DFT results

According to Boltzmann equation in r2SCAN+rVV10, ordered CdGeSb1.5P0.5 (#5) has an off-diagonal fraction κOD/κL at 300 K (BTE, r2SCAN) of 1.30 %, a κph anisotropy ratio (max/min, 300 K, r2SCAN-BTE) of 1.14, a worst-direction phonon thermal conductivity kph at 300 K (Boltzmann transport, r2SCAN) of 3.88 W/m-K, a mean ratio of phonon line width to phonon frequency at 300 K (DFT-BTE, r2SCAN) of 1.34 % and an average κ_lat (r2SCAN+vdW, 300 K) of 4.16 W/m-K.
According to Boltzmann equation in r2SCAN, CuPt-ordered GaAs0.5P0.5 has an off-diagonal fraction κOD/κL at 300 K (BTE, r2SCAN) of 0.00 %, a κph anisotropy ratio (max/min, 300 K, r2SCAN-BTE) of 1.10, a worst-direction phonon thermal conductivity kph at 300 K (Boltzmann transport, r2SCAN) of 39.32 W/m-K, a mean ratio of phonon line width to phonon frequency at 300 K (DFT-BTE, r2SCAN) of 0.60 % and a r2SCAN direction-averaged lattice thermal conductivity κL at 300 K of 42.1 W/m-K. As measured, GaAs0.5P0.5 (alloy, F-43m) has a thermal conductivity of 0.14 W/(cm K) (polycrystal, 273 K, Te-, Se- or Si-doped, n = 2-4e18 cm-3).
At the Boltzmann equation in r2SCAN level, ordered MgGeAs1.5P0.5 (#5) shows an off-diagonal fraction κOD/κL at 300 K (BTE, r2SCAN) of 1.00 %, a κph anisotropy ratio (max/min, 300 K, r2SCAN-BTE) of 1.14, a worst-direction phonon thermal conductivity kph at 300 K (Boltzmann transport, r2SCAN) of 13.55 W/m-K, an average frequency-normalised phonon broadening at 300 K at the r2SCAN level of 0.8 % and a mean κ_lat at T = 300 K obtained by solving the phonon Boltzmann equation with r2SCAN force constants of 14.29 W/m-K.
At the Boltzmann equation in r2SCAN level, chalcopyrite CuAlSe2 shows an off-diagonal fraction κOD/κL at 300 K (BTE, r2SCAN) of 1.97 %, a κph anisotropy ratio (max/min, 300 K, r2SCAN-BTE) of 1.09, a worst-direction phonon thermal conductivity kph at 300 K (Boltzmann transport, r2SCAN) of 5.55 W/m-K, a mean ratio of phonon line width to phonon frequency at 300 K (DFT-BTE, r2SCAN) of 1.74 % and a mean κ_lat at T = 300 K obtained by solving the phonon Boltzmann equation with r2SCAN force constants of 5.72 W/m-K.
According to Boltzmann equation in r2SCAN, La(CN2)F (Cmcm) has an off-diagonal fraction κOD/κL at 300 K (BTE, r2SCAN) of 10.53 %, a κph anisotropy ratio (max/min, 300 K, r2SCAN-BTE) of 1.17, a worst-direction phonon thermal conductivity kph at 300 K (Boltzmann transport, r2SCAN) of 2.73 W/m-K, a mean ratio of phonon line width to phonon frequency at 300 K (DFT-BTE, r2SCAN) of 3.29 %, a mean κ_lat at T = 300 K obtained by solving the phonon Boltzmann equation with r2SCAN force constants of 2.98 W/m-K and a r2SCAN orientationally averaged lattice thermal conductivity κ_lat for 20 nm grains at 300 K of 1.8 W/m-K.
At the Boltzmann equation in r2SCAN level, Y3AlO6 (Cmc21) shows an off-diagonal fraction κOD/κL at 300 K (BTE, r2SCAN) of 8.00 % and an average frequency-normalised phonon broadening at 300 K at the r2SCAN level of 1.8 %.
According to Boltzmann equation in r2SCAN+rVV10, Nd2O2S (#164) has an off-diagonal fraction κOD/κL at 300 K (BTE, r2SCAN) of 0.48 %, a κph anisotropy ratio (max/min, 300 K, r2SCAN-BTE) of 1.42, a worst-direction phonon thermal conductivity kph at 300 K (Boltzmann transport, r2SCAN) of 12.39 W/m-K, a mean ratio of phonon line width to phonon frequency at 300 K (DFT-BTE, r2SCAN) of 1.05 % and an average κ_lat (r2SCAN+vdW, 300 K) of 15.88 W/m-K.
At the Boltzmann equation in r2SCAN+rVV10 level, CuAlTe2 (#122) shows an off-diagonal fraction κOD/κL at 300 K (BTE, r2SCAN) of 0.99 %, a κph anisotropy ratio (max/min, 300 K, r2SCAN-BTE) of 1.04, a worst-direction phonon thermal conductivity kph at 300 K (Boltzmann transport, r2SCAN) of 10.71 W/m-K, a mean ratio of phonon line width to phonon frequency at 300 K (DFT-BTE, r2SCAN) of 0.92 % and a mean κ_lat at T = 300 K obtained by solving the phonon Boltzmann equation with r2SCAN force constants of 11.00 W/m-K. Experiment gives CuAlTe2 (I-42d) a thermal conductivity of 0.0325 W/(cm K), or 3.25 W/(m K) (chalcopyrite).
According to Boltzmann equation in r2SCAN+rVV10, Ga4SnSb2Te (I-42m) has an off-diagonal fraction κOD/κL at 300 K (BTE, r2SCAN) of 1.04 %, a κph anisotropy ratio (max/min, 300 K, r2SCAN-BTE) of 1.11, a worst-direction phonon thermal conductivity kph at 300 K (Boltzmann transport, r2SCAN) of 13.39 W/m-K, a mean ratio of phonon line width to phonon frequency at 300 K (DFT-BTE, r2SCAN) of 0.74 % and a mean κ_lat at T = 300 K obtained by solving the phonon Boltzmann equation with r2SCAN force constants of 14.39 W/m-K.
According to Boltzmann equation in r2SCAN+rVV10, CdZnSi2As4 (I-4) has an off-diagonal fraction κOD/κL at 300 K (BTE, r2SCAN) of 0.81 %, a κph anisotropy ratio (max/min, 300 K, r2SCAN-BTE) of 1.15, a worst-direction phonon thermal conductivity kph at 300 K (Boltzmann transport, r2SCAN) of 10.32 W/m-K, a mean ratio of phonon line width to phonon frequency at 300 K (DFT-BTE, r2SCAN) of 0.69 % and an average κ_lat (r2SCAN+vdW, 300 K) of 11.4 W/m-K.
At the Boltzmann equation in r2SCAN level, wolframite InTaO4 (#13) shows an off-diagonal fraction κOD/κL at 300 K (BTE, r2SCAN) of 2.60 %, a κph anisotropy ratio (max/min, 300 K, r2SCAN-BTE) of 1.68, a worst-direction phonon thermal conductivity kph at 300 K (Boltzmann transport, r2SCAN) of 9.54 W/m-K, a mean ratio of phonon line width to phonon frequency at 300 K (DFT-BTE, r2SCAN) of 1.42 % and a r2SCAN direction-averaged lattice thermal conductivity κL at 300 K of 12.76 W/m-K.
At the Boltzmann equation in r2SCAN+rVV10 level, C (Immm) shows an off-diagonal fraction κOD/κL at 300 K (BTE, r2SCAN) of 0.21 %, a mean ratio of phonon line width to phonon frequency at 300 K (DFT-BTE, r2SCAN) of 0.13 %, a mean κ_lat at T = 300 K obtained by solving the phonon Boltzmann equation with r2SCAN force constants of 82.71 W/m-K and an average lattice thermal conductivity at 300 K for a grain size of 20 nm (r2SCAN+rVV10) of 6.37 W/m-K. As measured, C (diamond, Fd-3m) has a thermal conductivity of 2000 W/(m K) (293 K).
At the Boltzmann equation in r2SCAN level, AgGa2AsSe2 (#119) shows an off-diagonal fraction κOD/κL at 300 K (BTE, r2SCAN) of 5.54 %, a κph anisotropy ratio (max/min, 300 K, r2SCAN-BTE) of 2.79, a worst-direction phonon thermal conductivity kph at 300 K (Boltzmann transport, r2SCAN) of 0.87 W/m-K, a mean ratio of phonon line width to phonon frequency at 300 K (DFT-BTE, r2SCAN) of 3.62 % and a mean κ_lat at T = 300 K obtained by solving the phonon Boltzmann equation with r2SCAN force constants of 1.92 W/m-K.
According to Boltzmann equation in r2SCAN+rVV10, chalcopyrite AgGaSe2 has an off-diagonal fraction κOD/κL at 300 K (BTE, r2SCAN) of 20.00 %, a κph anisotropy ratio (max/min, 300 K, r2SCAN-BTE) of 1.14, a worst-direction phonon thermal conductivity kph at 300 K (Boltzmann transport, r2SCAN) of 0.61 W/m-K, a mean ratio of phonon line width to phonon frequency at 300 K (DFT-BTE, r2SCAN) of 5.50 % and an average κ_lat (r2SCAN+vdW, 300 K) of 0.70 W/m-K. As measured, AgGaSe2 (I-42d) has a thermal conductivity of 1.1 W/(m K) (295 K, earlier value).
According to Boltzmann equation in r2SCAN, Cd4GeSe6 (Cc) has an off-diagonal fraction κOD/κL at 300 K (BTE, r2SCAN) of 14.10 %, a κph anisotropy ratio (max/min, 300 K, r2SCAN-BTE) of 1.20, a worst-direction phonon thermal conductivity kph at 300 K (Boltzmann transport, r2SCAN) of 0.86 W/m-K, a mean ratio of phonon line width to phonon frequency at 300 K (DFT-BTE, r2SCAN) of 2.88 % and a mean κ_lat at T = 300 K obtained by solving the phonon Boltzmann equation with r2SCAN force constants of 0.96 W/m-K.
According to Boltzmann equation in r2SCAN, tetragonal AgInS2 has an off-diagonal fraction κOD/κL at 300 K (BTE, r2SCAN) of 10.76 %, a r2SCAN anisotropy ratio (max/min) of the lattice thermal conductivity κL at 300 K of 1.07, a smallest principal value of the lattice thermal conductivity tensor at 300 K calculated with the r²SCAN functional of 0.94 W/m-K, an average frequency-normalised phonon broadening at 300 K at the r2SCAN level of 3.1 % and a mean κ_lat at T = 300 K obtained by solving the phonon Boltzmann equation with r2SCAN force constants of 0.96 W/m-K.
According to Boltzmann equation in r2SCAN, Ag2MgGeS4 (#82) has an off-diagonal fraction κOD/κL at 300 K (BTE, r2SCAN) of 21.96 %, a r2SCAN anisotropy ratio (max/min) of the lattice thermal conductivity κL at 300 K of 1.16, a smallest principal value of the lattice thermal conductivity tensor at 300 K calculated with the r²SCAN functional of 0.61 W/m-K, an average frequency-normalised phonon broadening at 300 K at the r2SCAN level of 5.1 % and a mean κ_lat at T = 300 K obtained by solving the phonon Boltzmann equation with r2SCAN force constants of 0.68 W/m-K.
At the Boltzmann equation in r2SCAN level, ZnGaPS (#160) shows an off-diagonal fraction κOD/κL at 300 K (BTE, r2SCAN) of 0.32 %, a κph anisotropy ratio (max/min, 300 K, r2SCAN-BTE) of 1.09, a worst-direction phonon thermal conductivity kph at 300 K (Boltzmann transport, r2SCAN) of 30.26 W/m-K, a mean ratio of phonon line width to phonon frequency at 300 K (DFT-BTE, r2SCAN) of 1.22 % and a mean κ_lat at T = 300 K obtained by solving the phonon Boltzmann equation with r2SCAN force constants of 31.21 W/m-K.
At the Boltzmann equation in r2SCAN+rVV10 level, ordered Mg0.8Cd0.2Se (#160) shows an off-diagonal fraction κOD/κL at 300 K (BTE, r2SCAN) of 1.08 %, a κph anisotropy ratio (max/min, 300 K, r2SCAN-BTE) of 2.36, a worst-direction phonon thermal conductivity kph at 300 K (Boltzmann transport, r2SCAN) of 4.40 W/m-K, a mean ratio of phonon line width to phonon frequency at 300 K (DFT-BTE, r2SCAN) of 0.97 %, a mean κ_lat at T = 300 K obtained by solving the phonon Boltzmann equation with r2SCAN force constants of 8.40 W/m-K and an average lattice thermal conductivity at 300 K for a grain size of 20 nm (r2SCAN+rVV10) of 2.66 W/m-K.
At the Boltzmann equation in r2SCAN level, Y3CoO6 (#36) shows an off-diagonal fraction κOD/κL at 300 K (BTE, r2SCAN) of 12.69 % and an average frequency-normalised phonon broadening at 300 K at the r2SCAN level of 2.6 %.
According to Boltzmann equation in r2SCAN, SrSiN2 (#14) has an off-diagonal fraction κOD/κL at 300 K (BTE, r2SCAN) of 8.60 %, a κph anisotropy ratio (max/min, 300 K, r2SCAN-BTE) of 1.79, a worst-direction phonon thermal conductivity kph at 300 K (Boltzmann transport, r2SCAN) of 3.03 W/m-K, a mean ratio of phonon line width to phonon frequency at 300 K (DFT-BTE, r2SCAN) of 1.97 % and a r2SCAN direction-averaged lattice thermal conductivity κL at 300 K of 4.31 W/m-K.
According to Boltzmann equation in r2SCAN, orthorhombic ZnSnN2 (#33) has an off-diagonal fraction κOD/κL at 300 K (BTE, r2SCAN) of 0.49 %, a κph anisotropy ratio (max/min, 300 K, r2SCAN-BTE) of 1.06, a worst-direction phonon thermal conductivity kph at 300 K (Boltzmann transport, r2SCAN) of 44.19 W/m-K, a mean ratio of phonon line width to phonon frequency at 300 K (DFT-BTE, r2SCAN) of 0.41 % and a mean κ_lat at T = 300 K obtained by solving the phonon Boltzmann equation with r2SCAN force constants of 45.38 W/m-K.
According to Boltzmann equation in r2SCAN, Na3CuO2 (#136) has an off-diagonal fraction κOD/κL at 300 K (BTE, r2SCAN) of 15.21 %, a κph anisotropy ratio (max/min, 300 K, r2SCAN-BTE) of 1.28, a worst-direction phonon thermal conductivity kph at 300 K (Boltzmann transport, r2SCAN) of 2.51 W/m-K, a mean ratio of phonon line width to phonon frequency at 300 K (DFT-BTE, r2SCAN) of 3.43 % and a r2SCAN direction-averaged lattice thermal conductivity κL at 300 K of 2.74 W/m-K.
At the Boltzmann equation in r2SCAN level, NaLuCl4 (#60) shows an off-diagonal fraction κOD/κL at 300 K (BTE, r2SCAN) of 28.57 %, a κph anisotropy ratio (max/min, 300 K, r2SCAN-BTE) of 1.65, a worst-direction phonon thermal conductivity kph at 300 K (Boltzmann transport, r2SCAN) of 0.50 W/m-K, a mean ratio of phonon line width to phonon frequency at 300 K (DFT-BTE, r2SCAN) of 6.79 %, a mean κ_lat at T = 300 K obtained by solving the phonon Boltzmann equation with r2SCAN force constants of 0.62 W/m-K and a r2SCAN orientationally averaged lattice thermal conductivity κ_lat for 20 nm grains at 300 K of 0.443 W/m-K.